First-principles data

DFT (PBEsol) run on HfPb [Pm-3m, #221] finished: density of states within about 0.2 eV of the Fermi energy = 1.233 states/eV per atom, average vF = 3.376 10⁵ m/s
DFT-LDA run on PtHgPb [Imma, #74], keeping the PtAlPb lattice finished: density of states within about 0.2 eV of the Fermi energy = 0.421 states/eV per atom
PBEsol+SOC run on WP2 [C2/m, #12] finished: density of states within about 0.2 eV of the Fermi energy = 0.279 states/eV per atom
optB88-vdW run on PtSSe, isolated sheet finished: density of states within about 0.2 eV of the Fermi energy = 0.893 states/eV per atom
DFT (PBEsol) run on PtMoSe4 [P-3m1, #164] (remark: doubtful: the average over energy may be far from the value at the Fermi level itself, and can even change the other way) finished: density of states within about 0.2 eV of the Fermi energy = 0.263 states/eV per atom
DFT (PBEsol) run on Ta4Ru2N3 [C2/m, #12] finished: density of states within about 0.2 eV of the Fermi energy = 0.598 states/eV per atom
WC run on bcc Nb finished: density of states within about 0.2 eV of the Fermi energy = 1.493 states/eV per atom, average vF = 5.701 10⁵ m/s
DFT (PBEsol) run on Pt2Pd2GeSi3 [Pm], -0.8% biaxial strain in the (001) plane finished: density of states within about 0.2 eV of the Fermi energy = 0.280 states/eV per atom, total energy per atom referenced to zero strain = 1.487 meV/atom, average in-plane stress (tensile positive) = -1.850 GPa
DFT (PBEsol) run on RuNi3Ge2Si2 [Pm, #6] finished: density of states within about 0.2 eV of the Fermi energy = 0.255 states/eV per atom
PW91 run on NiFe [Pm-3m, #221], keeping the NiZn lattice finished: density of states within about 0.2 eV of the Fermi energy = 1.563 states/eV per atom, average vF = 2.727 10⁵ m/s, spin polarization near the Fermi level = -77.99 %, maximum site-projected spin moment = 2.801 μ_B; vs lab value: unstrained NiFe (alloy, Fm-3m): ordered moment 2.6 μB (for Fe, neutron diffuse scattering)
WC run on B2 TiPt [Pm-3m, #221] finished: density of states within about 0.2 eV of the Fermi energy = 1.456 states/eV per atom, average vF = 3.811 10⁵ m/s
DFT-LDA run on HfSiGe2 [P-4m2, #115] finished: density of states within about 0.2 eV of the Fermi energy = 0.558 states/eV per atom, average vF = 3.111 10⁵ m/s
DFT (PBE) run on Hf2Ti2VN5 [C2/m, #12], (001) biaxial strain, ε = +1% finished: density of states within about 0.2 eV of the Fermi energy = 0.384 states/eV per atom
DFT (PBEsol) run on PdNiSn2 [Pmc2_1, #26], uniaxial [010] strain of +3% finished: density of states within about 0.2 eV of the Fermi energy = 0.294 states/eV per atom, σ_uniaxial (tensile > 0) = 1.784 GPa
DFT-LDA run on In2NP [P3m1], +1.6% biaxial strain in the (10-10) plane finished: density of states within about 0.2 eV of the Fermi energy = 0.131 states/eV per atom, total energy per atom referenced to zero strain = 4.677 meV/atom, average in-plane stress (tensile positive) = 2.390 GPa
PW91 run on Au2PdIn [P4/mmm, #123], (001) biaxial strain, ε = -3% finished: density of states within about 0.2 eV of the Fermi energy = 0.406 states/eV per atom, average vF = 7.386 10⁵ m/s
r2SCAN meta-GGA run on Sr3Fe2O5 [Immm, #71] finished: density of states within about 0.2 eV of the Fermi energy = 0.248 states/eV per atom, spin polarization near the Fermi level = -43.90 %, maximum site-projected spin moment = 2.901 μ_B; vs lab value: ordered moment 2.76 μB (for Fe, 1.4 K, neutron powder diffraction)
DFT (PBEsol) run on hcp Tm [P6_3/mmc, #194] finished: density of states within about 0.2 eV of the Fermi energy = 8.711 states/eV per atom, average vF = 0.444 10⁵ m/s, spin polarization near the Fermi level = -88.59 %, maximum site-projected spin moment = 1.200 μ_B; vs lab value: ordered moment 7 μB (hexagonal, for Tm, neutron diffraction)
vdW-DF run on YTaSe2Te2 [P-6m2] finished: density of states within about 0.2 eV of the Fermi energy = 0.911 states/eV per atom
DFT (PBE) run on ZrTi2VSi4 [Pmmm, #47], under 20 GPa finished: density of states within about 0.2 eV of the Fermi energy = 0.557 states/eV per atom
DFT (PBEsol) run on hcp Cu (remark: doubtful) finished: density of states within about 0.2 eV of the Fermi energy = 0.324 states/eV per atom
DFT (PBEsol) run on Fe2Ni5 [R-3m, #166], (11-20) biaxial strain, ε = +0.75% finished: density of states within about 0.2 eV of the Fermi energy = 1.369 states/eV per atom, spin polarization near the Fermi level = -57.47 %, maximum site-projected spin moment = 2.384 μ_B, total energy per atom referenced to zero strain = 1.368 meV/atom, average in-plane stress (tensile positive) = 2.827 GPa
DFT-LDA run on CSi4 [R-3m, #166] finished: density of states within about 0.2 eV of the Fermi energy = 0.153 states/eV per atom
PW91 run on rocksalt VC finished: density of states within about 0.2 eV of the Fermi energy = 0.571 states/eV per atom, average vF = 4.624 10⁵ m/s